DFT results

When SrInP (P4/nmm) is calculated with r2SCAN, the volume is 29.1 Å³ per atom.
When Ga substituting for Si (GaSi) (site 1 of 2) in SnSiGe<sub>2</sub> (P-4m2) (1 in every 8 substituted) is calculated with LDA, the calculated gap between filled and empty levels is 0.000 eV.
We ran PBEsol on Ta substituting for Mo (Ta<sub>Mo</sub>) in MoV<sub>7</sub> (R-3m) (1 in every 4 substituted) and found that its substitution energy is 0.48 eV.
We ran HISS on In<sub>4</sub>PdPt<sub>2</sub> (R-3m) and found that its density of states within about 0.2 eV of the Fermi level is 0.369 states/eV per atom.
When Nb substituting for Zr (NbZr) (site 2 of 2) in MoZrN<sub>2</sub> (R-3) (1 in every 12 substituted) is calculated with TM, the density of states within about 0.4 eV of the Fermi level is 0.327 states/eV per atom.
When Zn substituting for Al (ZnAl) (3-fold site) in Al<sub>3</sub>Pd (P2<sub>1</sub>/m) (1 in every 36 substituted) is calculated with HSE06, the substitution energy is -0.11 eV.
When a neutral B interstitial (B<sub>i</sub>) in Ga<sub>9</sub>ZrSc<sub>2</sub> (P4/mmm) (simulation box of 48 atoms) is calculated with r2SCAN, the density of states within about 0.4 eV of the Fermi level is 0.340 states/eV per atom.
When W substituting for Nb (WNb) in AlCoNb (I4mm) (1 in every 9 substituted) is calculated with PBEsol, the density of states within about 0.4 eV of the Fermi level is 0.807 states/eV per atom, the spin polarisation near the Fermi level is -0.34 %, the net spin moment of the cell is 0.240 μB and the largest spin moment on one atom is 0.030 μB.
When BiSnIn<sub>2</sub>Au<sub>2</sub> (R3m) is calculated with r2SCAN, the lattice constant a is 4.646 Å and the lattice constant c is 24.52 Å.
When the (100) surface of Rb2AgVSe4 (Fddd) (5.9 Å film) is calculated with r²SCAN+rVV10, the net moment is 0.12 μB per atom.
We ran HSE06 on the (101) facet of Mn<sub>3</sub>V<sub>2</sub>Ta (P4/mmm) (film thickness 8.3 Å) (remark: doubtful: it includes the strain energy of another functional's geometry) and found that its surface energy is 3.76 J/m².
We ran mBEEF on the (100) surface of Al2BP2As (I-4m2) (7.3 Å film) (remark: doubtful: it includes the strain energy of another functional's geometry) and found that its surface energy is 0.80 J/m².
We ran r²SCAN+rVV10+SOC on Se substituting for Te (SeTe) in NbAu<sub>3</sub>Te<sub>4</sub> (P-43m) (1 in every 16 substituted) (remark: doubtful: it includes the strain energy of another functional's geometry) and found that its substitution energy is -0.18 eV.
We ran MACE-MPA-0 (machine-learned potential) on the (100) facet of Mg<sub>3</sub>Ge<sub>2</sub> (P4<sub>3</sub>2<sub>1</sub>2) (film thickness 10.6 Å) and found that its surface energy is 0.60 J/m².
We ran SOGGA on Co substituting for Fe (CoFe) in AlFeGe (P4<sub>2</sub>/mmc) (1 in every 8 substituted) and found that its density of states within about 0.4 eV of the Fermi level is 0.679 states/eV per atom.
When a neutral Zr-on-Mg antisite defect (ZrMg) in Zr<sub>3</sub>MgN (Pmmm) (30-atom cell, μ<sub>i</sub> = μ<sub>i</sub>(pure element)) is calculated with PBEsol, the defect formation energy is 0.43 eV.
We ran PBEsol on the (001) facet of NaCl-type uranium monoantimonide (film thickness 18.3 Å) and found that its density of states within about 0.2 eV of the Fermi level is 3.035 states/eV per atom, its spin polarisation near the Fermi level is 83.57 % and its largest spin moment on one atom is 2.333 μB.
When O substituting for N (ON) (site 3 of 3) in Mo<sub>4</sub>WN<sub>5</sub> (P-6m2) (1 in every 20 substituted) is calculated with LDA, the density of states within about 0.4 eV of the Fermi level is 0.534 states/eV per atom.
When a neutral Pd vacancy in MnPdNi4 (F-43m) (24-atom cell, from the pure elements) is calculated with PBEsol, the defect formation energy is 2.42 eV.
When Ti substituting for Mg (TiMg) in Bi<sub>2</sub>MgO<sub>6</sub> (P4<sub>2</sub>/mnm) (1 in every 4 substituted) is calculated with r²SCAN+SOC, the substitution energy is -2.77 eV.
We ran HSE06 on the (100) facet of Cu<sub>4</sub>Mg<sub>2</sub>Ca (I4/mmm) (film thickness 6.6 Å) (remark: doubtful: it includes the strain energy of another functional's geometry) and found that its surface energy is 1.11 J/m².
We ran r²SCAN+rVV10 on Cl substituting for F (ClF) (site 1 of 2) in post-perovskite CoNaF<sub>3</sub> (1 in every 18 substituted) (remark: doubtful: the cell isn't fully relaxed) and found that its net spin moment of the cell is 18 μB and its largest spin moment on one atom is 2.693 μB.
When a neutral Se vacancy (VSe) (site 4 of 6) in Pt<sub>3</sub>HfS<sub>2</sub>Se<sub>6</sub> (Cm) (24-atom cell, μ<sub>i</sub> = μ<sub>i</sub>(pure element)) is calculated with HSE06+D3(BJ) (remark: doubtful: it includes the strain energy of another functional's geometry), the defect formation energy is 2.63 eV.
When a (110) film of AlCu<sub>4</sub> (slab thickness ca. 12 Å, Miller indices {210} referred to the underlying cubic lattice) is calculated with HSE06, the density of states within about 0.2 eV of the Fermi level is 0.242 states/eV per atom.
We ran PET-OMat-S (machine-learned potential) on a neutral Au-on-Ga antisite in ScAuGa (P63/mmc) (36-atom cell, from the pure elements) and found that its defect formation energy is 0.10 eV.
When MgZn2-type BaNa<sub>2</sub> is calculated with r2SCAN, the lattice constant a is 7.405 Å and the lattice constant c is 11.91 Å. Measurements on it find a = 7.393, c = 11.999 Å (diffraction).
We ran HSE06 on RaB<sub>2</sub>SnO<sub>6</sub> (R-3) and found that its lattice constant a is 5.067 Å and its lattice constant c is 18.05 Å.
We ran HSE06 on S substituting for O (SO) in PdSc<sub>3</sub>O (Cmcm) (1 in every 6 substituted) and found that its density of states within about 0.4 eV of the Fermi level is 0.583 states/eV per atom.
When the (001) surface of FeF2 (Pbcn) (9.8 Å film) is calculated with PBEsol (remark: not the ground state), the largest spin moment on one atom is 3.524 μB.
When CaPdPtGe2 (I-4m2) is calculated with PBEsol, the density of states within about 0.4 eV of the Fermi level is 0.507 states/eV per atom.
When Ti substituting for Hf (3-fold site) in Hf4CrN3 (P63/mmc) (12.5% Ti) is calculated with PBEsol, the lattice constant a is 3.132 Å, the lattice constant c is 24.20 Å, the mean distance from the doped site to its 3 nearest neighbours is 2.139 Å and the change in volume per atom is -1.974 %.
We ran PET-OMAD-S (machine-learned potential) on a neutral Mg-on-La antisite defect (MgLa) (site 5 of 5) in BiLa<sub>14</sub>Mg (P4/mmm) (32-atom cell, μ<sub>i</sub> = μ<sub>i</sub>(pure element)) and found that its defect formation energy is -0.52 eV.